Computed values

L12 AlPt3, (110) biaxial strain, ε = -1.6%
functional: HISS+SOC
remark: without LO-TO splitting
highest zone-center phonon frequency: 243 cm-1

Al2GeS in I-42d
functional: PBEsol
remark: without LO-TO splitting
highest zone-center phonon frequency: 388 cm-1

CoK2O2F in P-3m1
functional: PET-OMat-S (machine-learned potential)
remark: without LO-TO splitting
highest zone-center phonon frequency: 500 cm-1

ScTiRh in P-62m
functional: HSE06
remark: without LO-TO splitting
highest zone-center phonon frequency: 312 cm-1

SbN9 in R-3, pressurized to 4 GPa
functional: HSE06+D3(BJ)
remark: without LO-TO splitting
highest zone-center phonon frequency: 2300 cm-1

c-boron nitride, (111) biaxial strain, ε = -1%
functional: PBEsol
remark: without LO-TO splitting
highest zone-center phonon frequency: 1082 cm-1
observed: unstrained BN (zinc blende, F-43m): highest zone-centre phonon 1055 cm⁻¹ (UV Raman)

LiHfNO in Pmmn
functional: r2SCAN
remark: doubtful: two programs disagree under PBEsol; without LO-TO splitting
highest zone-center phonon frequency: 633 cm-1

ZnCuAgSiSe4 in I-4, (100) biaxial strain, ε = +1%
functional: LDA
remark: without LO-TO splitting
highest zone-center phonon frequency: 397 cm-1